Simulation summary

crystal	space group	case	measured	method	remark	maximum zone-center phonon frequency (no LO-TO splitting) [cm^-1]
Ga₂CS	R3m	uniaxial strain ε = -2% along [0001]	-	PBE	without LO-TO splitting	613
ordered Ge₀.₇₅Si₀.₂₅	C2/m	(100) biaxial strain, ε = +1.6%	-	rev-vdW-DF2	without LO-TO splitting	417
LiFe2CuO6	R32	-	-	MACE-MPA-0 (machine-learned potential)	not the ground state; without LO-TO splitting	497
YAgTe₂	P-42₁m	uniaxial strain ε = -2% along [110]	-	PBEsol	without LO-TO splitting	190
Cu2S	Pn-3m	-	-	PBE	without LO-TO splitting	417
TiIn	P4/mmm	-	-	PW91	without LO-TO splitting	227
aluminum antimonide	-	2D sheet	-	PET-MAD-S 1.6 (machine-learned potential)	without LO-TO splitting	338
ordered SrZr₀.₅Ti₀.₅O₃	I4/m	-	-	PBEsol	without LO-TO splitting	807
Ag₃Au₃Sn₂	Pm	-	-	SevenNet-0 (machine-learned potential)	without LO-TO splitting	132
sulphur	P3₁21	-	S (orthorhombic S8, Fddd): highest zone-centre phonon = 470 cm⁻¹ (powder, Raman)	PBE+D3(BJ)+SOC	without LO-TO splitting	440
Hf₃TaTi₂N₆	C2/m	-	-	PET-OMAD-S (machine-learned potential)	without LO-TO splitting	618
In3Ga3N2As4	Pm	-	-	MACE-MPA-0 (machine-learned potential)	without LO-TO splitting	468
Li₂CSe₃	C2/m	-	-	SevenNet-0 (machine-learned potential)	without LO-TO splitting	704
indium(III) nitride	-	(11-20) biaxial strain, ε = -2.25%	InN (F-43m): highest zone-centre phonon = 457 cm⁻¹ (film, Raman scattering)	GFN1-xTB (tight binding)	without LO-TO splitting	443
In₂Ga₃AlN₆	Pm	-	-	GFN1-xTB (tight binding)	without LO-TO splitting	519
Pb₂SnTiO₆	P4/mmm	-	-	PBE	without LO-TO splitting	697
Mg2Zn3O5	R3m	-	-	MACE-MPA-0 (machine-learned potential)	without LO-TO splitting	564
Cs₂RbYF₆	Fm-3m	-	-	r2SCAN	without LO-TO splitting	495
zinc aluminate	Fd-3m	at the lattice parameters of CdAl₂O₄	unstrained ZnAl2O4 (Fd-3m): highest zone-centre phonon = 758 cm⁻¹ (single crystal, Raman)	LDA	without LO-TO splitting	677
Z-phase NbCrN	-	(001)-plane biaxial strain: -1.5%, cell clamped out of plane	-	r2SCAN	without LO-TO splitting	616
HfTiO4	I-4m2	+2.4% biaxial strain in the (001) plane	-	PBEsol	without LO-TO splitting	630
NiCu₂Al	F-43m	at 3 GPa	-	WC	without LO-TO splitting	335
Sc2GeTiO7	Cm	-	-	MACE-MPA-0 (machine-learned potential)	without LO-TO splitting	858
TaNb₂C₃	R32	-	-	PET-MAD-S 1.6 (machine-learned potential)	without LO-TO splitting	550
delta-titanium dihydride	-	-	-	LDA	without LO-TO splitting	1342
indium(III) phosphide	-	uniaxial strain ε = -1.5% along [110]	unstrained InP (zinc blende (B3), F-43m): highest zone-centre phonon = 306.9 cm⁻¹ (confocal micro-Raman)	LDA	without LO-TO splitting	308
LiSbTe₂	P-3m1	uniaxial strain ε = -1% along [0001]	-	MACE-MPA-0 (machine-learned potential)	without LO-TO splitting	207
wurtzite boron phosphide	P6₃mc	-	BP (zinc blende, F-43m): highest zone-centre phonon = 794 cm⁻¹ (300 K, Raman scattering)	PBE	without LO-TO splitting	797
Ga₂NAs	P-4m2	-	-	revPBE	without LO-TO splitting	432
Zr3NiSi4	Pm	-	-	SevenNet-0 (machine-learned potential)	without LO-TO splitting	427
rhombohedral aluminium carbide	R-3m	(0001) biaxial strain, ε = +3%	unstrained Al4C3 (R-3m): highest zone-centre phonon = 864.4 cm⁻¹ (powder, Raman)	vdW-DF	without LO-TO splitting	840
Li2LaGa	Fm-3m	-	-	MACE-MPA-0 (machine-learned potential)	without LO-TO splitting	303